DFT results

| crystal | space group | system | lab value | functional | remark | result |
|---|---|---|---|---|---|---|
| Ba2ZnMoO6 | Fm-3m | (110) surface, 11.6 Å film | - | r2SCAN meta-GGA | - | calculated energy gap 2.2 eV |
| tetragonal intermetallic Lu2Pd2In | P4/mbm | (100) surface plane, 3.8 Å thin film | - | PET-OMat-S (machine-learned potential) | - | γ_surf 1.2 J/m2 |
| MnFeTi2O6 | R3 | Co substituting for Mn, 1 in 4 | - | r2SCAN meta-GGA | doubtful: it includes the strain energy of another functional's geometry | ΔE_sub 1.8 eV |
| SnGeS2Se2 | C2/m | - | - | GLLB-SC | - | CBM effective mass 0.46 mₑ |
| rhombohedral tin germanide SnGe | R-3m | point defect Sn_Ge[0], supercell of 28 atoms, under tin-rich conditions | - | SevenNet-0 (machine-learned potential) | - | formation enthalpy 0.1 eV |
| Co | Im-3m | - | Co (Im-3m): ordered moment 1.7 μB (film, for Co) | DFT-LDA | - | density of states within about 0.4 eV of the Fermi energy 1.492 states/eV per atom; spin polarisation of the electronic states near the Fermi level -80.40 %; maximum spin magnetic moment on a single atom 1.787 μB |
| orthorhombic FK2O3P | Pnma | point defect V_K[0] (7-fold site), supercell of 28 atoms | - | r2SCAN meta-GGA | doubtful | cell spin magnetic moment 0.999 μB |
| orthorhombic AgAu3Na4Se2Te2 | Fmm2 | - | - | DFT (PBEsol) | - | highest phonon frequency at q = 0 for the cell used in the calculation 177.3 cm^-1 |